Simulation summary

With HSE06, we obtain for a trigonal YCuS₂(112̄0) slab (P3m1, #156) (7.7 Å slab) a calculated lowest direct band-gap energy E_dir of 2.874 eV. With r²SCAN, we obtain for trigonal CsRbPtC₂ (P3m1, #156) a calculated lowest direct band-gap energy E_dir of 1.344 eV. With HSE06, we obtain for an orthorhombic TlI₃(0 0 1) slab (Pnma, #62) (9.6 Å slab) a calculated lowest direct band-gap energy E_dir of 2.761 eV. Calculations on a monoclinic BaAsF(0 1 0) slab (C2/m, #12) (8.9 Å slab) with r2SCAN+rVV10 yield a calculated lowest direct band-gap energy E_dir of 0.404 eV. Calculations on a tetragonal RbClF(1 0 0) slab (I4/mmm, #139) (7.9 Å slab) with HSE06 yield a calculated lowest direct band-gap energy E_dir of 3.957 eV. Calculations on In4AlPSb4 (Imm2) with HISS yield a calculated lowest direct band-gap energy E_dir of 0.727 eV. Calculations on a monoclinic La₄N₂O₃(0 1 0) slab (C2/m, #12) (7.3 Å slab) with HSE12 yield a calculated lowest direct band-gap energy E_dir of 2.615 eV. Calculations on monoclinic AcHO₂ (P2₁/m, #11) with HSEsol yield a calculated lowest direct band-gap energy E_dir of 4.758 eV. Calculations on a rhombohedral IrF₃(112̄0) slab (R3̄c, #167) (4.9 Å slab) with HSE06 yield a calculated lowest direct band-gap energy E_dir of 2.285 eV. With PBEsol+D3(BJ), we obtain for the (100) surface of Cd4ZnSTe4 (Imm2) (8.9 Å film) (remark: doubtful: the cells may differ in a second way, such as a distortion that only some of them made, so their differences needn't come from the stated change) a calculated lowest direct band-gap energy E_dir of 1.258 eV. With HSE06, we obtain for the (11-20) surface of KLiTlSb (R3m) (7.1 Å film) a calculated lowest direct band-gap energy E_dir of 0.868 eV. With r2SCAN+D3(BJ), we obtain for orthorhombic InGaAlP₃ (Cmc2₁, #36) a calculated lowest direct band-gap energy E_dir of 1.847 eV. Calculations on a trigonal GaAl₃As₂Sb₂(112̄0) slab (P3m1, #156) (8.3 Å slab) with HSE06 yield a calculated lowest direct band-gap energy E_dir of 2.007 eV. Calculations on a monoclinic NaAlSe₂(0 1 0) slab (C2/c, #15) (13.2 Å slab) with HSE06 yield a calculated lowest direct band-gap energy E_dir of 3.751 eV. As measured, bulk Zn2NBr (Pna21) has a band gap of 3.28 eV. With HISS+SOC, we obtain for an orthorhombic Zn₂NBr(1 0 0) slab (Pna2₁, #33) (9.3 Å slab) a calculated lowest direct band-gap energy E_dir of 3.465 eV. Calculations on the (100) surface of Sr2ZnPAs (P21/m) (14.1 Å film) with HISS yield a calculated lowest direct band-gap energy E_dir of 1.349 eV. Calculations on a film with its surfaces parallel to the (110) planes of Pb₃S₂I₂ (~12 Å thick, indexed on the ordered crystal's axes, outermost Pb replaced by Sn) with PBEsol yield a calculated lowest direct band-gap energy E_dir of 1.843 eV. Calculations on a tetragonal Ti₅Se₄(0 0 1) slab (I4/m, #87) (3.4 Å slab) with LDA (remark: doubtful: the gap is so narrow that the bands may be crossed or inverted) yield a calculated lowest direct band-gap energy E_dir of 0.178 eV. In the lab, bulk ZnGeN2 (Pna21) shows a band gap of 3.4 eV (photoluminescence). With HSE06, we obtain for a rhombohedral ZnGeN₂(112̄0) slab (R3m, #160) (9.6 Å slab) a calculated lowest direct band-gap energy E_dir of 1.360 eV. Experimentally, Bi2Se3 (quintuple-layer structure, R-3m) has a band gap of 0.3 eV (ARPES). Calculations on monoclinic Bi₂Se₃ (P2₁/m, #11) with HSEsol yield a calculated lowest direct band-gap energy E_dir of 1.552 eV. Calculations on the (101) surface of Rb2TeCl2Br4 (I4/m) (12.2 Å film) with HSEsol+SOC yield a calculated lowest direct band-gap energy E_dir of 2.852 eV. With HISS, we obtain for a monoclinic Pb₃CdSeTe₃(0 1 0) slab (Cm, #8) (6.6 Å slab) a calculated lowest direct band-gap energy E_dir of 1.136 eV. With r²SCAN, we obtain for rhombohedral MgHfO₃ (R3̄, #148) a calculated lowest direct band-gap energy E_dir of 5.641 eV. Calculations on a (010) film of Ga2PAs (about 14 Å thick ({11-20} on the underlying hexagonal axes), with Sb for the outermost As) with HSE06 yield a calculated lowest direct band-gap energy E_dir of 1.365 eV.